DFT results

Within DFT-PBEsol, BaRhIrSn2 in I-4m2, #119 is found to have a bulk modulus of 78 GPa.
Within GFN1-xTB (tight binding), GeSi5C6 in P-4m2 (on the lattice of SnSi5C6) is found to have a bulk modulus of 187 GPa.
C4H7I2NS2 in Cc (+1.6% uniaxial strain along [010]) was studied in PET-MAD-S 1.6 (machine-learned potential), where its volume equals 15.9 Å³/atom. In experiments on unstrained C4H7I2NS2 (Cc), the volume is 15.58 Å³/atom (293 K, diffraction).
Within BEEF-vdW, HfMoS2Te2 in P-6m2, #187 is found to have a bulk modulus of 23 GPa.
Pt3Mn4 in R3, #146 (at 5 GPa) was studied in DFT-PBEsol (remark: not the ground state; doubtful: the cells may be in different spin or electronic states, so their differences needn't come from the stated change), where its volume equals 13.2 Å³/atom.
Pb3Zn4S3Te4 in R3m, #160 was studied in DFT (r2SCAN), where its volume equals 30.5 Å³/atom.
Within DFT (r2SCAN), BaSbAs in P21/m (+1% uniaxial strain along [001]) is found to have a lattice constant a of 4.641 Å, a lattice constant b of 4.335 Å, a lattice constant c of 10.06 Å, a density of 5.601 g/cm³, a mean distance to the nearest neighbour of 2.959 Å and a shortest distance from Sb to its first shell of neighbours of 2.906 Å.
Within DFT (r2SCAN), HfRh3B in Pm-3m, #221 is found to have a bulk modulus of 244 GPa.
Within hybrid DFT (HSE06), Na3TaF8 in C2/c (at 8 GPa) is found to have a computed band gap of 6.82 eV.
Within hybrid DFT (HSE06), Al2BN2As in P3m1 is found to have a density of states within about 0.4 eV of the Fermi level of 0.079 states/eV per atom.
Within revTPSS, CsCl-type IrAl (remark: doubtful: it includes the strain energy of another functional's geometry) is found to have a formation energy of -0.94 eV/atom. When it is measured, the formation enthalpy is -0.9613 eV/atom (powder, direct synthesis calorimetry).
BaGa2Se2Te2 in Cccm, #66 was studied in DFT-PBEsol (remark: without LO-TO splitting), where its highest zone-center phonon equals 258 cm-1.
Within DFT (r2SCAN), Ga3Al2As5 in I-4m2 (+2% biaxial strain in the (001) plane) is found to have a lattice constant a of 4.094 Å, a lattice constant c of 27.78 Å, a density of 4.548 g/cm³, a mean distance to the nearest neighbour of 2.472 Å, a shortest distance from Ga to its first shell of neighbours of 2.474 Å and a longest distance from Ga to its first shell of neighbours of 2.478 Å.
Within PET-OMAD-S (machine-learned potential), HfTa3Si2C6 in P3m1, #156 is found to have a volume of 13.1 Å³/atom.
TaNb2VO10 in Cm, #8 (at 8 GPa) was studied in DFT (r2SCAN), where its computed band gap equals 1.86 eV.
Within r2SCAN+D3(BJ), 1T-titanium ditelluride (-2% biaxial strain in the (11-20) plane) is found to have a computed band gap of 0.00 eV. In the lab, unstrained TiTe2 (P-3m1) shows a band gap of 0 eV (metallic, no gap).
Within DFT (r2SCAN), SbSO in I4/mmm, #139 (at 6 GPa) is found to have a density of states within about 0.2 eV of the Fermi level of 0.077 states/eV per atom.
Sr2HgSn in Pm-3m, #221 was studied in DFT (LDA) (remark: doubtful: it includes the strain energy of another functional's geometry), where its energy relative to the Fm-3m order equals 71.17 meV/atom.
Within CAM-B3LYP, yttrium heptatantalate (YTa7O19) in P-6c2, #188 (+1% biaxial strain in the (0001) plane) is found to have a computed smallest direct gap of 7.891 eV.
Nb4Pd3PtSi8 in I-42m, #121 was studied in N12, where its density of states within about 0.4 eV of the Fermi level equals 0.530 states/eV per atom.
CaAu2Sn7 in I4/mmm was studied in MACE-MPA-0 (machine-learned potential) (remark: without LO-TO splitting), where its highest zone-center phonon equals 138 cm-1.
LaZn2GeC in Cmcm, #63 (+0.8% biaxial strain in the (001) plane) was studied in DFT (r2SCAN), where its longest distance from C to its first shell of neighbours equals 1.970 Å and its strain normal to the (001) plane equals -0.693 %.
BaLa2Ir in R-3m, #166 (-1% biaxial strain in the (0001) plane) was studied in DFT-PBEsol, where its density of states within about 0.2 eV of the Fermi level equals 0.920 states/eV per atom, its mean Fermi velocity equals 2.984 10⁵ m/s, its energy relative to the unstrained cell equals 1.402 meV/atom and its mean in-plane stress, positive in tension equals -0.627 GPa.
magnesium sesquicarbide (Mg2C3) in Pnnm, #58 (at 6 GPa) was studied in hybrid DFT (HSE06), where its computed band gap equals 2.40 eV.
PbCdSn2Se4 in Imma, #74 was studied in DFT (r2SCAN), where its volume equals 26.8 Å³/atom.
Zr2CoAs2 in P6_3/mmc, #194 was studied in hybrid DFT (HSE06), where its magnetic moment equals 0.19 μB/atom.
antiperovskite Ca3SnO in Pm-3m, #221 (-0.75% uniaxial strain along [111]) was studied in MACE-MPA-0 (machine-learned potential), where its energy relative to the unstrained cell equals 0.510 meV/atom and its uniaxial stress, positive in tension equals -0.938 GPa.
NbPt3 in I4/mmm, #139 was studied in revTPSS (remark: doubtful: it includes the strain energy of another functional's geometry), where its formation energy equals -0.67 eV/atom.
In4Al2P3Sb2As in R3, #146 (-2.25% biaxial strain in the (10-10) plane, other dimensions held) was studied in hybrid DFT (HSE06), where its mean distance to the nearest neighbour equals 2.507 Å, its shortest distance from Sb to its first shell of neighbours equals 2.605 Å and its longest distance from Sb to its first shell of neighbours equals 2.722 Å.
Within PBEsol+DMFT, VMoS2Se2 in R3m (-2.4% biaxial strain in the (0001) plane) is found to have a largest lasting moment of a d shell in the paramagnet of 0.456 μB, a largest instantaneous moment of a d shell of 1.829 μB and a mass enhancement of the quasiparticles of 1.441.
C2F3N in P2_1/c, #14 (at 1.5 GPa) was studied in rVV10 (remark: doubtful: the cell isn't fully relaxed), where its electron effective mass equals 2.60 m_e.
Within r2SCAN0, BaFeS2O8 in P-3m1, #164 is found to have a computed band gap of 5.20 eV.